Computed values

Task: estimate the r2SCAN result for LaOsIrB2 in C2/c.
Answer: volume 15.4 Å³ per atom

Task: estimate the r2SCAN+rVV10 result for UO2F2 in R-3m.
Answer: volume 15.3 Å³ per atom
Measurements on it find a volume of 16.03 Å³/atom (diffraction).

Task: estimate the PBE result for Li<sub>5</sub>OBr<sub>3</sub> in Cmmm, no. 65.
Answer: volume 18.6 Å³ per atom

Task: estimate the r2SCAN result for AgHgSI in P2221.
Answer: volume 30.2 Å³ per atom
When AgHgSI (Pmma) is measured, the volume is 29.06 Å³/atom (diffraction).

Q: What does PBE give for PrFeSi2 in Cmcm?
A: The volume is 17.7 Å³ per atom.
Experiment gives it a volume of 17.55 Å³/atom (diffraction).

Q: What does r2SCAN+rVV10 give for ZnRb<sub>2</sub>SiS<sub>4</sub> in C2, no. 5?
A: The volume is 27.0 Å³ per atom.

Q: What does r2SCAN give for Cs3Ta(O2)4 in I-42m?
A: The volume is 19.1 Å³ per atom.

Q: What does PBE give for tetragonal zinc metaborate in I-4?
A: The volume is 8.5 Å³ per atom.

Task: estimate the r2SCAN result for Tl<sub>2</sub>GeB<sub>2</sub>O<sub>6</sub> in R-3m, no. 166.
Answer: volume 13.8 Å³ per atom

Task: estimate the r2SCAN+D4 result for ThTeI2 in Pnma.
Answer: volume 41.9 Å³ per atom

Task: estimate the r2SCAN result for Li6BBiN2 in P1.
Answer: volume 13.7 Å³ per atom

Task: estimate the r2SCAN+rVV10 result for SnNiF<sub>6</sub> in R-3, no. 148.
Answer: volume 12.3 Å³ per atom
Experimentally, it has a volume of 13.18 Å³/atom (diffraction).